First-principles data

BiBa6B3S12 [P2_1/c, #14] by vdW-DF-cx → formation energy -1.52 eV per atom
tetragonal KO2 [I4/mmm] by r²SCAN+D3 → formation energy -0.99 eV per atom [experiment: formation enthalpy -284.9 kJ/mol (298.15 K, National Bureau of Standards evaluation of measured thermochemical data)]
O3-VLiO2 by vdW-DF3-opt2 → formation energy -2.44 eV per atom
pyrite-type osmium ditelluride by r²SCAN+rVV10, corrected for spin-orbit coupling → formation energy -0.13 eV per atom
Ga3Sc5 [P6_3/mcm, #193] by r²SCAN+D4 → formation energy -0.59 eV per atom [experiment: formation enthalpy -475.2 kJ/mol (powder, 298 K, direct synthesis calorimetry)]
CaCu5-type lanthanum pentanickel by revPBE → formation energy -0.28 eV per atom [experiment: formation enthalpy -157.8 kJ/mol (298 K, direct reaction calorimetry)]
LaRu4P12 [Im-3] by HSEsol → formation energy -0.91 eV per atom
zirconium silicate [I4_1/amd, #141] by HSEsol → formation energy -3.38 eV per atom [experiment: formation enthalpy -2034.2 kJ/mol (zircon, 298 K)]